## In3Ga2B2As7 [R3m]
PET-OMAD-S (machine-learned potential) results
cell volume per atom: 22 Å3/atom

## ScLaPt2Al2 [P-3m1], at 12 GPa
HISS results
cell volume per atom: 18 Å3/atom

## rhombohedral ordered Cd₀.₄Hg₀.₄Zn₀.₂Se [R3m]
PBEsol results
cell volume per atom: 27 Å3/atom

## cubic MgPd₂Sb [Fm3̄m]
r2SCAN results
cell volume per atom: 17 Å3/atom

## tetragonal NbCdGa₂ [P4/mmm]
PBEsol results
cell volume per atom: 17 Å3/atom

## monoclinic ordered YHf₀.₂₅Zr₀.₇₅Sb [C2/m]
HSE06 results
cell volume per atom: 25 Å3/atom

## tetragonal Li₂BaTiO₄ [I4̄2m], under uniaxial strain of +1.5% in the [001] direction
rigid-ion Morse (force field) results
cell volume per atom: 14 Å3/atom

## wurtzite H₄NF, under 3 GPa pressure
r2SCAN results
remark: doubtful: it relaxed to a cell whose proportions differ from the given one's by over 8%
cell volume per atom: 9 Å3/atom
experiment: H4NF (P63mc) at ambient pressure: volume 10.17 Å³/atom (diffraction)

## orthorhombic InGaS₃ [Cmc2₁]
LDA results
cell volume per atom: 21 Å3/atom

## InN, under uniaxial strain of +1.5% in the [11̄00] direction
PET-OMat-S (machine-learned potential) results
cell volume per atom: 16 Å3/atom
experiment: unstrained InN (P63mc): volume 15.39 Å³/atom (diffraction)

## tetragonal IrCu₂Al [I4/mmm]
LDA results
cell volume per atom: 12 Å3/atom

## triclinic Hg₃Sb₂I₂ [P1̄]
HSE06+D3(BJ) results
cell volume per atom: 34 Å3/atom

## rhombohedral CuVN₂ [R3̄m]
LDA results
cell volume per atom: 9 Å3/atom

## orthorhombic Mg₃Co₂Cu [Cmmm]
PBEsol results
cell volume per atom: 14 Å3/atom

## monoclinic SrV₂O₆ [C2/m], +1.6% (010) biaxial strain
CHGNet 0.3.0+D3(BJ) (machine-learned potential) results
cell volume per atom: 13 Å3/atom
experiment: unstrained SrV2O6 (Pnma): volume 12.49 Å³/atom (diffraction)

## palmierite-type Ba₃V₂O₈, under 12 GPa pressure
AM05 results
cell volume per atom: 14 Å3/atom
experiment: Ba3V2O8 (R-3m) at ambient pressure: volume 15.79 Å³/atom (diffraction)